Task: estimate the vdW-DF2 result for cubic ytterbium titanium oxide Yb$_{2}$Ti$_{2}$O$_{7}$ (Fd$\bar{3}$m).
Answer: formation enthalpy -3.38 eV per atom

Q: What does r²SCAN give for tetragonal palladium selenide PdSe (P4$_{2}$/mbc)?
A: The volume per atom is 20.1 Å³/atom.
Experiment gives it a volume of 19.50 Å³/atom (153 K, diffraction).